Computed values

PBE gives Sr2CrReO6 (space group Fm-3m) (remark: doubtful) a magnetic moment per atom of 0.10 μB per atom. Experimentally, Sr2CrReO6 (Fm-3m) has a saturation moment per atom of 0.129 μB (film, magnetometry). PBEsol gives a (10-10) film of ZrN (about 8 Å thick, with V for the outermost Zr) a magnetic moment per atom of 0.16 μB per atom. PBEsol gives Co4Ag5Sn3 (space group P3m1) a magnetic moment per atom of 0.35 μB per atom. PBEsol predicts that cobalt (Co) (space group Fd-3m) has a magnetic moment per atom of 1.72 μB per atom. In experiments on Co (P63/mmc), the saturation moment per atom is 1.716 μB (saturation value at 0 K). r2SCAN gives the (100) surface of RuCoSi2 (space group P21) (4.6 Å film) a magnetic moment per atom of 0.27 μB per atom. r2SCAN predicts that the (111) surface of Fe3Ge (space group Pm-3m) (8.4 Å film) has a magnetic moment per atom of 1.92 μB per atom. WC gives the (100) surface of Mn2Fe2Co (space group C2/m) (11.5 Å film) a magnetic moment per atom of 2.07 μB per atom. r2SCAN predicts that TaTi3 (space group Fm-3m) has a magnetic moment per atom of 0.35 μB per atom. revPBE predicts that FeRu3 (space group Pm-3m) (remark: doubtful) has a magnetic moment per atom of 0.26 μB per atom. LDA predicts that MnFeNi2Pt4 (space group I4/mmm) has a magnetic moment per atom of 1.13 μB per atom. PBEsol gives YTi3O6 (space group R3) (remark: doubtful: the smearing may have much effect on the result) a magnetic moment per atom of 0.00 μB per atom. PBE predicts that a (001) slab of iron monoboride (FeB) (space group Pnma) (4.0 Å thick film) has a magnetic moment per atom of 0.99 μB per atom. PBE gives a C40 vanadium disilicide(0001) slab (8.5 Å thick film) a magnetic moment per atom of 0.24 μB per atom. r2SCAN predicts that KRb3Ni2O4 (space group Amm2) has a magnetic moment per atom of 0.40 μB per atom. PBE+D3(BJ) gives a nanosheet of V2CO2 (space group I-4m2) (2-layer stack) a magnetic moment per atom of 0.15 μB per atom. PBEsol gives KFeCl3 (space group Pnma) a magnetic moment per atom of 0.80 μB per atom. PBEsol gives a ThCo2As2(100) slab (space group P4/nmm) (4.1 Å thick film) a magnetic moment per atom of 0.00 μB per atom. r2SCAN gives Ni (space group Fm-3m) a magnetic moment per atom of 0.72 μB per atom. Experiment gives it a saturation moment per atom of 0.6 μB (bulk). vdW-DF-cx predicts that HfCoNiSi2 (space group I-4m2) has a magnetic moment per atom of 0.00 μB per atom. LAK predicts that TiVO4 (space group Pmc2_1) has a magnetic moment per atom of 0.17 μB per atom. r2SCAN predicts that Sr6MgCdIr2O12 (space group R32) has a magnetic moment per atom of 0.09 μB per atom. PBE gives a MgNiF4(100) slab (space group Cmmm) (9.9 Å thick film) a magnetic moment per atom of 0.33 μB per atom. PBE+D3(BJ) predicts that a nanosheet of VNbS4 (space group Pm) (1 monolayer) has a magnetic moment per atom of 0.28 μB per atom. PBEsol predicts that CoPd (space group P-6m2) has a magnetic moment per atom of 1.12 μB per atom. Measurements on CoPd (phase not stated) find a saturation moment per atom of 1.16 μB.